Calculated properties

KIn2Ga (F-43m)
functional: rVV10
ΔH$_{f}$: -0.05 eV atom⁻¹

NbSe$_{2}$F (Amm2)
functional: r2SCAN meta-GGA
remark: doubtful: it includes the strain energy of another functional's geometry
ΔH$_{f}$: -1.22 eV atom⁻¹

ScGa$_{2}$N$_{3}$ (P3m1)
functional: DFT-LDA
ΔH$_{f}$: -1.18 eV atom⁻¹

SbAlPAs (Pmm2)
functional: DFT (PBE)
ΔH$_{f}$: -0.11 eV atom⁻¹

TiSiC2 (P3m1)
functional: r2SCAN meta-GGA
ΔH$_{f}$: 0.25 eV atom⁻¹

high-temperature clinopyroxene LiCrSi$_{2}$O$_{6}$, spins ferromagnetic
functional: DFT (PBE)
ΔH$_{f}$: -2.48 eV atom⁻¹

V$_{2}$F (Fmmm)
functional: RPBE
remark: doubtful: it includes the strain energy of another functional's geometry
ΔH$_{f}$: -0.80 eV atom⁻¹

Cd2OTe (P3m1)
functional: RPBE
ΔH$_{f}$: -0.48 eV atom⁻¹

La$_{2}$Fe$_{15}$Co$_{2}$ (R$\bar{3}$m)
functional: DFT (PBE)
ΔH$_{f}$: 0.07 eV atom⁻¹

TiWO$_{5}$ (Amm2)
functional: RPBE
remark: doubtful: it includes the strain energy of another functional's geometry
ΔH$_{f}$: -2.34 eV atom⁻¹

TaNbMo$_{2}$P$_{4}$ (Pmm2)
functional: DFT (PBEsol)
ΔH$_{f}$: -0.90 eV atom⁻¹

HfZrI8 (P2)
functional: PET-MAD-S 1.6+D3(BJ) (machine-learned potential)
ΔH$_{f}$: -1.35 eV atom⁻¹

TaAl (Cmmm)
functional: MS2
remark: doubtful: it includes the strain energy of another functional's geometry
ΔH$_{f}$: -0.22 eV atom⁻¹
experimental value: TaAl (phase not stated): formation enthalpy = -19.2 kcal/mol, or -0.416 eV/atom (298 K)

NbMoS$_{4}$ (Cm)
functional: r2SCAN+rVV10
ΔH$_{f}$: -1.17 eV atom⁻¹

Pb$_{2}$TiHfO$_{6}$ (Amm2)
functional: DFT (PBEsol)
ΔH$_{f}$: -2.45 eV atom⁻¹

SrSi2-type barium disilicide
functional: rSCAN
remark: doubtful: it includes the strain energy of another functional's geometry
ΔH$_{f}$: -0.41 eV atom⁻¹
experimental value: BaSi2 (Pnma): formation enthalpy = -140 kJ/mol (powder, Knudsen effusion vapour pressures)

PdSnSe (P2$_{1}$3)
functional: RPBE
remark: doubtful: it includes the strain energy of another functional's geometry
ΔH$_{f}$: -0.40 eV atom⁻¹

InGaAl2N4 (P1)
functional: PET-OMAD-S (machine-learned potential)
ΔH$_{f}$: -0.86 eV atom⁻¹

Mo$_{2}$SSe$_{2}$Te (P3m1), P3m1 order with 4% unlike pairs
functional: MACE-MPA-0+D3(BJ) (machine-learned potential)
ΔH$_{f}$: -0.63 eV atom⁻¹

Mg$_{2}$GeO$_{2}$Se$_{2}$ (Cm)
functional: DFT (PBEsol)
ΔH$_{f}$: -1.46 eV atom⁻¹

zinc-blende aluminum antimonide
functional: revTPSS
ΔH$_{f}$: -0.09 eV atom⁻¹
experimental value: formation enthalpy = -12.034 kcal/mol (298 K)

Ta3WS8 (Imm2)
functional: PBE+D3(BJ)
ΔH$_{f}$: -1.10 eV atom⁻¹

Ag6STeBr2 (C2)
functional: r2SCAN meta-GGA
remark: doubtful: it includes the strain energy of another functional's geometry
ΔH$_{f}$: -0.26 eV atom⁻¹

PtNi5 (P2/m)
functional: optB88-vdW
remark: doubtful: it includes the strain energy of another functional's geometry
ΔH$_{f}$: -0.01 eV atom⁻¹

NbRu (P$\bar{6}$m2)
functional: SevenNet-0 (machine-learned potential)
ΔH$_{f}$: -0.05 eV atom⁻¹

AuHgH$_{3}$ (Pm$\bar{3}$m)
functional: DFT (PBEsol)
ΔH$_{f}$: 0.80 eV atom⁻¹

In$_{2}$AlGaP$_{3}$As (Cm)
functional: DFT (PBEsol)
ΔH$_{f}$: -0.32 eV atom⁻¹

YSc4In3N8 (Pm)
functional: MACE-MPA-0 (machine-learned potential)
ΔH$_{f}$: -1.06 eV atom⁻¹

LiNbO3-type ZnTiO3 (R3c)
functional: SevenNet-0 (machine-learned potential)
ΔH$_{f}$: -2.40 eV atom⁻¹
experimental value: ZnTiO3 (R-3): formation enthalpy = -309.1 kcal/mol (298 K)

GeSc$_{2}$Se$_{2}$Te$_{2}$ (I$\bar{4}$m2)
functional: DFT (PBE)
ΔH$_{f}$: -0.97 eV atom⁻¹

WMoIrPt (Pmm2)
functional: LAK
remark: doubtful: it includes the strain energy of another functional's geometry
ΔH$_{f}$: -0.29 eV atom⁻¹

Pb$_{3}$HgSe$_{4}$ (R$\bar{3}$m)
functional: LAK
remark: doubtful: it includes the strain energy of another functional's geometry
ΔH$_{f}$: -0.47 eV atom⁻¹